Benchmark for C5H9FN2O3 (P212121)

Volume
- calculated, r2SCAN+rVV10: 9 Å³/atom
- expt.: 9.29 Å³/atom (143 K, diffraction)
- expt.: 9.20 Å³/atom (143 K, diffraction)